Simulation summary

formula; space group; case; theory; remark; result; measured
K5CuSe3; P-62m; -; SevenNet-l3i5 (machine-learned potential); -; "elastic constant C11 28.35 GPa; elastic constant C12 26.23 GPa; elastic constant C13 2.38 GPa; elastic constant C33 40.04 GPa; elastic constant C44 -2.37 GPa"; -
Mn₃La₂Ge₅; Ibam, #72; -; DFT-PBE; -; formation energy -0.44 eV per atom; -
antiperovskite GaCr₃N; Pm3̄m, #221; -; PET-OMat-S (machine-learned potential); -; lowest optical phonon at the zone centre (negative if imaginary) 92.40 cm⁻¹; -
NiTiZr₂Si₄; Pm, #6; -3% (010) biaxial strain, out-of-plane dimension fixed; DFT-PBEsol; -; "mean distance to the nearest neighbour 2.394 Å; shortest distance from Ti to its first shell of neighbours 2.480 Å; longest distance from Ti to its first shell of neighbours 2.725 Å"; -
FeCo; P2₁/m, #11; -; MEAM (force field); -; volume 11.4 Å³ per atom; FeCo (Pm-3m): volume 11.66 Å³/atom (diffraction)
NbW2MoSe8; Pmm2; -1.5% uniaxial strain along [001]; DFT (LDA); doubtful; density of states within about 0.4 eV of the Fermi level 0.266 states/eV per atom; -
Al₂YLaO₆; I4̄2m, #121; -; DFT-r2SCAN; -; electron effective mass 0.62 electron masses; -
Sr2RuTaO6; P4/mmm; -; LAK; -; magnetic moment 0.10 μB per atom; -